First-principles data

[GGA-PBE] CsLiCrO₄(1 1 0) surface (space group F4̄3m, #216), thickness t = 14.5 Å (remark: doubtful): surface energy = 0.28 J/m2
[PBE+D3(BJ)] In3Se2S (space group Cm): volume = 28.3 Å³/atom
[GGA-PBE] HfTiN₂ (space group P6̄m2, #187): elastic constant C13 = 112.1 GPa, elastic constant C33 = 578.9 GPa, elastic constant C44 = 97.19 GPa, Poisson's ratio (Hill average) = 0.261, longitudinal speed of sound in a polycrystal = 6.816 km/s, transverse speed of sound in a polycrystal = 3.877 km/s
[r²SCAN] Ni2SbPS6 (space group P31m) (remark: doubtful: it includes the strain energy of another functional's geometry): formation energy = -0.28 eV/atom
[GGA-PBE] NaMnO₂ (space group P2/c, #13), substitutional cadmium impurity at the sodium site, 1 of 8 replaced (remark: doubtful): net spin moment of the cell = 0.486 μB, largest spin moment on one atom = 3.572 μB
[GGA-PBEsol] Mg2CdO3 (space group I4/mmm), neutral Cd vacancy, 30-atom cell: mean outward shift of the defect site's first shell of neighbours = 0.073 Å, largest shift of a host atom = 0.085 Å
[LDA] TaNbC₂ (space group P4/mmm, #123), neutral vacant carbon site (next to 2 Nb and 4 Ta), cell size N_atoms = 32: mean outward shift of the defect site's first shell of neighbours = 0.081 Å, largest shift of a host atom = 0.090 Å
[GGA-PBE] YScInN₃ (space group P3m1, #156): elastic constant C33 = 325.8 GPa, elastic constant C44 = 78.45 GPa
[GGA-PBE] Sc3GaN4 (space group R-3m), Hg substituting for Ga, 1 in 4: lattice constant a = 3.204 Å, lattice constant c = 30.77 Å, mean distance from the doped site to its 6 nearest neighbours = 2.344 Å, change in volume per atom = 2.762 %
[PET-OMat-S (machine-learned potential)] Hf₇ZrC₈ (space group P4/mmm, #123): formation energy = -0.99 eV/atom
[LDA] Mo2S3Se (space group C2/m), sheet, 1 layer (remark: doubtful): electron affinity = 3.85 eV
[r²SCAN] NbW₂CrP₂ (space group P4mm, #99), substitutional titanium impurity at the niobium site, 1 of 4 replaced: density of states within about 0.4 eV of the Fermi level = 0.460 states/eV per atom
[GGA-PBEsol] Si3C2Ge (space group I-4m2), (100) surface, 6.5 Å film: mean distance to the nearest neighbour = 1.940 Å, distance between the film's outermost nuclei = 5.657 Å, shortest distance between two atoms = 1.820 Å
[optB88-vdW] TaNbS4 (space group P2/m) (remark: doubtful: it includes the strain energy of another functional's geometry): formation energy = -1.27 eV/atom
[GGA-PBEsol] delafossite PdCoO2 (space group R-3m), (11-20) surface, 5.7 Å film: density of states within about 0.2 eV of the Fermi level = 0.726 states/eV per atom
[r²SCAN+D3(BJ)] NbWSe₄ (space group C2/m, #12): lattice constant a = 26.42 Å, lattice constant b = 3.382 Å, lattice constant c = 5.850 Å, density = 7.721 g/cm³, mean distance to the nearest neighbour = 2.542 Å, β of the conventional cell = 102.7 °
[r²SCAN+rVV10] Ag (space group Fm-3m): density of states within about 0.4 eV of the Fermi level = 0.268 states/eV per atom, shear modulus (Hill average) = 33.50 GPa, Young's modulus (Hill average) = 91.52 GPa, elastic constant C11 = 137.3 GPa, elastic constant C12 = 101.9 GPa, elastic constant C44 = 51.25 GPa [experiment: shear modulus 30.3 GPa (293 K, isotropic aggregate), Young's modulus 75.8 GPa (fcc), C11 119 GPa (single crystal), C12 93 GPa (cubic, single crystal, 298 K, adiabatic), C44 46.1 GPa]
[GGA-PBE] HfZrN₂ (space group I4₁/amd, #141): density of states within about 0.4 eV of the Fermi level = 0.320 states/eV per atom
[GGA-PBE] FeCoPd (space group I4mm, #107): volume = 13.0 Å³/atom
[PBE+U] CuO(1 0 1) surface (space group P4₂/mmc, #131), thickness t = 5.1 Å: calculated band gap = 0.00 eV
[PW91] Li₂TaSbO₆(112̄0) surface (space group R3̄, #148), thickness t = 7.8 Å: calculated smallest direct gap = 2.086 eV
[GGA-PBEsol] B2 SiCo(1 1 0) surface, thickness t = 13.8 Å: magnetic moment = 0.22 μB/atom
[r²SCAN] vacancy-ordered double perovskite Rb₂SnBr₆ (space group Fm3̄m, #225), neutral interstitial bromine, 36-atom cell, chemical potentials of the pure elements (remark: doubtful: it includes the strain energy of another functional's geometry): formation energy = 1.91 eV
[GGA-PBE] Fe₂S₃(0001) surface (space group R3̄c, #167), thickness t = 9.3 Å (remark: doubtful): work function = 4.92 eV